- α-Fe<sub>2</sub>O<sub>3</sub> in R-3c: r2SCAN meta-GGA (remark: doubtful: the run may have ended in a false, metastable or unconverged electronic or spin state) V/N 10.1 Å³ per atom [expt.: volume = 10.06 Å³/atom (diffraction)]
- Sn2SiGeO8 in Pmmm: DFT-LDA (remark: doubtful: it includes the strain energy of another functional's geometry) E<sub>f</sub> -2.11 eV/atom
- gallium aluminum arsenide Ga<sub>2</sub>AlAs<sub>3</sub> in P-4m2, P-4m2-type order, 44% pairs of dissimilar atoms: DFT (PBEsol) theoretical electronic band gap 0.80 eV
- calcium tin antimonide CaSn<sub>2</sub>Sb<sub>2</sub> in I4/mmm, pressurized to 4 GPa: DFT (PBEsol) V/N 27.4 Å³ per atom